{"formula": "Cd2BeSeTe2", "sg": "P3m1", "xc": "PET-OMAD-S (machine-learned potential)", "C11 [GPa]": 61.89, "C12 [GPa]": 36.15, "C13 [GPa]": 34.86, "C33 [GPa]": 93.88, "C44 [GPa]": -15.05}
{"formula": "Cs2La2SSe3", "sg": "P3m1", "xc": "DFT-HSE06", "average volume per atom [Å^3/atom]": 35.3}
{"formula": "cubic LaFeO3", "observed": "LaFeO3 (orthorhombic perovskite, Pnma): ordered moment = 3.9 μB (for Fe)", "xc": "DFT-HSE06", "frequency of the highest optical mode at Γ in the computed cell [cm-1]": 821.1, "largest single-site spin moment (m_max) [μB]": 4.168}
{"formula": "Sc2S3", "sg": "C2/m", "observed": "Sc2S3 (Fddd): band gap = 2.8 eV", "xc": "DFT-HSE06", "calculated lowest direct bandgap [eV]": 2.289}
{"formula": "WFe2Ni", "sg": "I4/mmm", "xc": "OFR2", "ΔH_f [eV atom⁻¹]": 0.06}
{"formula": "SiC", "sg": "P-6m2", "observed": "SiC (3C, F-43m): smallest direct gap = 6.0 eV (298 K)", "xc": "ωB97X", "calculated lowest direct bandgap [eV]": 7.339}
{"formula": "In6P4SbAs", "sg": "Cm", "case": "+3% biaxial strain in the (010) plane", "xc": "SevenNet-0 (machine-learned potential)", "average volume per atom [Å^3/atom]": 29.5}
{"formula": "SrSiTeO6", "sg": "P-6c2", "case": "on the lattice of BaSiTeO6", "xc": "r²SCAN+D3(BJ)-ATM", "ε_s": 10.1}
{"formula": "Nb2Ti2CN", "sg": "Pm", "xc": "DFT-PBEsol", "remark": "doubtful: it relaxed to a cell whose proportions differ from the given one's by over 8%; without LO-TO splitting", "highest Γ-point phonon frequency [cm-1]": 677}
{"formula": "Mo4S3SeTe4", "sg": "P3m1", "case": "+0.8% biaxial strain in the (0001) plane", "xc": "rVV10", "remark": "without LO-TO splitting", "highest Γ-point phonon frequency [cm-1]": 397}
{"formula": "Ca6SnSe2S6", "sg": "Fm-3m", "xc": "rev-vdW-DF2", "bulk modulus B [GPa]": 49}
{"formula": "Mg3ZnSi2O8", "sg": "Cm", "case": "+3% uniaxial strain along [001], other dimensions held", "xc": "DFT-r2SCAN", "strain energy per atom [meV per atom]": 8.433, "σ_uniaxial (tensile > 0) [GPa]": 9.897}
{"formula": "Ti3Fe2Zn", "sg": "P4/mmm", "case": "at 5 GPa", "xc": "rMS-RPBEl", "electronic DOS in a window of about ±0.2 eV centered on the Fermi energy [states/eV per atom]": 0.346}
{"formula": "LaY2Cu", "sg": "P4mm", "xc": "DFT-HSE06", "ΔH_f [eV atom⁻¹]": -0.06}
{"formula": "Ga5AlP4Sb2", "sg": "Pmm2", "case": "+1.5% biaxial strain in the (001) plane, other dimensions held", "xc": "DFT-HSE06", "lowest zone-center optical phonon frequency (negative if imaginary) [cm-1]": 56.12}
{"formula": "Sr2GeSe4", "sg": "Ama2", "case": "-2.25% biaxial strain in the (001) plane", "xc": "DFT-PBEsol", "strain energy per atom [meV per atom]": 4.466, "mean in-plane stress σ_∥ (positive = tensile) [GPa]": -1.159}
{"formula": "Sb3AlP3As", "sg": "Amm2", "xc": "PET-MAD-S 1.6 (machine-learned potential)", "remark": "doubtful: it relaxed to a cell whose proportions differ from the given one's by over 8%", "isotropic shear modulus μ (Hill approximation) [GPa]": 15.05, "isotropic Young's modulus in the Voigt–Reuss–Hill (VRH) scheme [GPa]": 40.36, "frequency of the highest optical mode at Γ in the computed cell [cm-1]": 297.8, "isotropic Poisson ratio (VRH)": 0.341, "aggregate compressional wave velocity V_P [km s⁻¹]": 3.460, "v_t (polycrystal) [km s⁻¹]": 1.700}
{"formula": "W4S3Se5", "sg": "P3m1", "case": "+1.2% biaxial strain in the (0001) plane", "xc": "rVV10", "lowest zone-center optical phonon frequency (negative if imaginary) [cm-1]": 14.78}
{"formula": "Hg4As5P3", "sg": "P1", "xc": "DFT-HSE06", "v_t (polycrystal) [km s⁻¹]": 2.055, "θ_D from the mean sound velocity [K]": 230.4}
{"formula": "MgCd2Zn2S5", "sg": "Imm2", "xc": "HSEsol", "calculated E_g [eV]": 2.72}
{"formula": "PtAu", "sg": "Pmmn", "observed": "Au0.5Pt0.5 (alloy): band gap = 0 eV (metallic, no gap)", "xc": "DFT-HSE06", "calculated E_g [eV]": 0.00}
{"formula": "BaMg2P2", "sg": "I4/mmm", "xc": "HLE17", "calculated lowest direct bandgap [eV]": 1.843}
{"formula": "KNbTe2", "sg": "P-6m2", "xc": "DFT-r2SCAN", "calculated E_g [eV]": 0.69}
{"formula": "NaYBi2O6", "sg": "R3", "xc": "DFT-r2SCAN", "effective mass of electrons [m₀]": 0.56}
{"formula": "InFBrI", "sg": "R3m", "xc": "r²SCAN+rVV10", "remark": "doubtful: it includes the strain energy of another functional's geometry", "ΔH_f [eV atom⁻¹]": -1.40}
{"formula": "Hf2TaW2N5", "sg": "P3m1", "xc": "DFT-r2SCAN", "crystal density [g/cm3]": 14.82, "mean nearest-neighbour distance [Å]": 2.199, "lattice parameter along the a axis [Å]": 2.961, "c [Å]": 14.39, "average nearest-neighbor distance at the 6-coordinate Hf site [Å]": 2.291}
{"formula": "chalcopyrite CuAlS2", "observed": "band gap = 3.5 eV (optical absorption and thermoreflectance)", "xc": "RS-DDH", "calculated E_g [eV]": 3.26}
{"formula": "NbTe3Se8", "sg": "C2/m", "xc": "r²SCAN+D3(BJ)", "ΔH_f [eV atom⁻¹]": -0.20}
{"formula": "Ga4AlAs5", "sg": "I-4", "xc": "GFN1-xTB (tight binding)", "average volume per atom [Å^3/atom]": 23.5}
{"formula": "Fr3Cs3H2F4", "sg": "C2/m", "xc": "OFR2", "remark": "doubtful: it includes the strain energy of another functional's geometry", "ΔH_f [eV atom⁻¹]": -1.80}
{"formula": "Pt2NiAl", "sg": "P4/mmm", "xc": "HSE12", "remark": "without LO-TO splitting", "highest Γ-point phonon frequency [cm-1]": 279}
{"formula": "Li2CaI4", "sg": "C2/m", "xc": "LC-ωPBE", "θ_D from the mean sound velocity [K]": 130.7}